Calculated properties

Ti5Mn4Cu [P4/mmm]
functional: PET-OMat-S (machine-learned potential)
G_Hill: 45.28 GPa
Young's modulus E in the Hill approximation: 123.2 GPa
single-crystal elastic constant C11: 248.6 GPa
single-crystal elastic constant C12: 100.3 GPa
single-crystal elastic constant C13: 109.7 GPa
single-crystal elastic constant C33: 196.4 GPa

HfTaC2 [P4/nmm, No. 129]
functional: PET-OMat-S (machine-learned potential)
G_Hill: 186.0 GPa
Young's modulus E in the Hill approximation: 453.4 GPa
single-crystal elastic constant C11: 507.8 GPa
single-crystal elastic constant C12: 186.6 GPa
single-crystal elastic constant C13: 109.9 GPa
single-crystal elastic constant C33: 590.7 GPa
lab value: HfTaC2 (alloy, Fm-3m): Young's modulus = 549 GPa (95.7% dense)